Simulation summary

Q: What does r²SCAN+rVV10 give for monoclinic AgCuZrTe3(10-1) (space group C2/m)?
A: The E_surf is 0.40 J m⁻².

Q: What does DFT-HSE06 give for BaMgScF7 (space group P21/c)?
A: The lattice thermal conductivity along the most conductive direction at 300 K from the Boltzmann transport equation with HSE06 is 1.44 W/mK.

Task: estimate the r²SCAN+U result for trigonal rubidium iron molybdate (RbFeMo2O8) (space group P-3m1).
Answer: volume per atom 17.6 Å³/atom

Task: estimate the harmonic phonons in HSE06 (as a correction to r²SCAN's, with PBEsol+U's Born charges) result for monoclinic MnGa4O8 (space group C2/m).
Answer: rms vibrational amplitude of gallium along a single axis at 298 K with the HSE06 hybrid functional 0.062 angstrom and centroid of the Ga partial vibrational density of states (VDOS) in HSE06 247 cm^-1

Q: What does DFT-r2SCAN give for double perovskite La2ZnIrO6?
A: The incompressibility is 169 GPa.

Task: estimate the r²SCAN, at 300 K with vibrations result for MAX-phase niobium gallium carbide.
Answer: equilibrium volume at 300 K (r2SCAN + phonons) 14.57 Å³/atom

Q: What does r²SCAN+rVV10 give for orthorhombic HfSBr (space group Pmmn)?
A: The width of the transparency window above the lowest plasmon is 0.38 eV, the hyperbolic bandwidth is 2.10 eV, the chroma is 25, the L* value is 65, the red–green coordinate a* is 1 and the CIE 1976 colour parameter b* is 25.

Task: estimate the Boltzmann equation in r²SCAN+U result for monoclinic ferrous pyrophosphate (Fe2P2O7) (space group P21/c).
Answer: coherence fraction κC/κL at 300 K (r2SCAN+U, BTE) 32.49 % and mean fractional phonon linewidth ⟨Γ/ω⟩ at T = 300 K from r²SCAN+U 7.2 %

Q: What does DFT-r2SCAN give for tetragonal HfNbN2 (space group P4/mmm)?
A: The volume per atom is 11.2 Å³/atom.

Q: What does DFT-r2SCAN give for orthorhombic YGe3 (space group Cmcm)?
A: The hyperbolic bandwidth is 0.00 eV, the chroma is 6, the L* value is 84, the red–green coordinate a* is 0.00, the CIE 1976 colour parameter b* is 6 and the lowest plasma energy ħω_p over all polarisations is 2.76 eV.

Task: estimate the DFT-r2SCAN result for rhombohedral Au5Sn4Sb (space group R-3m).
Answer: incompressibility 84 GPa

Task: estimate the DFT-r2SCAN result for scheelite-type thulium vanadate.
Answer: volume per atom 11.3 Å³/atom
In experiments on TmVO4 (I41/amd), the volume is 12.66 Å³/atom (diffraction).

Task: estimate the r²SCANh result for defect chalcopyrite mercury thiogallate (space group I-4).
Answer: heat of formation -0.71 eV per atom

Q: What does r²SCAN+rVV10 give for tetragonal Cs4O(312) (space group I41/amd)?
A: The workfunction is 1.78 eV.

Q: What does Boltzmann equation in the hybrid HSE06 give for triclinic Cu3Nb2O8 (space group P-1) (remark: without scattering by spins)?
A: The lattice thermal conductivity anisotropy ratio κ_max/κ_min at 300 K (BTE, HSE06) is 2.79, the phonon thermal conductivity κph in the direction where it is lowest, from the Boltzmann equation with HSE06 at 300 K is 3.21 W/mK and the average lattice thermal conductivity at 300 K (HSE06) is 6.59 W/mK.
Experimentally, it has a thermal conductivity of 6.1 W/(m K) (polycrystal, 95% dense, 295 K, xenon flash).

Task: estimate the r²SCAN+rVV10 result for orthorhombic BaCdF4 (space group Cmc21).
Answer: volume per atom 16.6 Å³/atom

Task: estimate the r²SCAN+rVV10 result for orthorhombic CuNiS2 (space group Cmc21).
Answer: volume per atom 16.1 Å³/atom

Q: What does DFT-HSE06 give for trigonal DyTiSbO6 (space group P312) (remark: 4f moments left out)?
A: The total magnetic moment per atom is 0.00 μ_B/atom.

Task: estimate the r²SCAN+rVV10 result for tetragonal Zn5SeS4 (space group I-4m2).
Answer: incompressibility 78 GPa

Q: What does r²SCAN+rVV10 give for the (001) surface of CuInSiTe4 (space group I-4) (remark: may be polar)?
A: The E_surf is 0.60 J m⁻².

Task: estimate the DFT-r2SCAN result for TaNb2C2 (space group C2/c).
Answer: volume per atom 13.1 Å³/atom

Q: What does r²SCAN0 give for rock-salt SrO (space group Fm-3m)?
A: The heat of formation is -2.96 eV per atom.
Measurements on it find a formation enthalpy of -592 kJ/mol (298 K).

Task: estimate the r²SCAN+U result for orthorhombic Ni2FeO2(BO3) (space group Pbam).
Answer: incompressibility 191 GPa

Task: estimate the DFT-r2SCAN result for orthorhombic BaCa6Mg6 (space group Immm).
Answer: electron–phonon coupling constant times mean square phonon energy (r2SCAN, including any spin–orbit correction) 76 meV², r2SCAN logarithmically averaged phonon energy ħω_log, with the spin-orbit coupling correction if any 11.0 meV and defect-free depairing current density jdp 0.00 MA/cm²

Task: estimate the DD-RSH-CAM with spin-orbit coupling result for rhombohedral CdGaAsS (space group R3m).
Answer: computed energy band gap 1.53 eV

Task: estimate the DFT-r2SCAN result for BiMg2O2(PO4) (space group Pnma).
Answer: heat of formation -2.50 eV per atom

Task: estimate the DFT-r2SCAN result for CdSb-type zinc monoantimonide.
Answer: computed energy band gap 0.36 eV
When ZnSb (Pbca) is measured, the band gap is 0.5 eV (298 K).

Task: estimate the r²SCANh result for pyrochlore samarium zirconate.
Answer: volume per atom 13.5 Å³/atom

Q: What does r²SCAN+U give for K2NaCrF6 (space group Fm-3m)?
A: The volumetric mass density is 3.17 g/cm^3 and the formation energy with respect to competing phases is -43 meV/atom.

Task: estimate the Boltzmann equation in r²SCAN+rVV10 result for orthorhombic MgZnS2 (space group Pna21) (temperature: 300).
Answer: average lattice thermal conductivity at 300 K from the Boltzmann transport equation with r2SCAN 12.51 W/mK, smallest eigenvalue of the κL tensor at 300 K (r2SCAN-BTE) 11.97 W/mK, r2SCAN Boltzmann-transport lattice thermal conductivity anisotropy (highest/lowest direction) at 300 K 1.10, mean ratio of phonon line width to phonon frequency at 300 K (DFT-BTE, r2SCAN) 1.11 % and r2SCAN BTE coherent share of κ_lat at 300 K 1.38 %

Q: What does DFT-r2SCAN give for tetragonal ZrIn(100) (space group P4/mmm)?
A: The workfunction is 4.20 eV.

Q: What does r²SCAN+rVV10 give for orthorhombic Na3VOS3 (space group Pnma)?
A: The largest principal value of the r2SCAN BTE lattice thermal conductivity tensor at 300 K is 2.00 W/mK and the ΔκL/κL from natural to isotopically pure composition (r2SCAN+vdW, 300 K) is 0.83 %.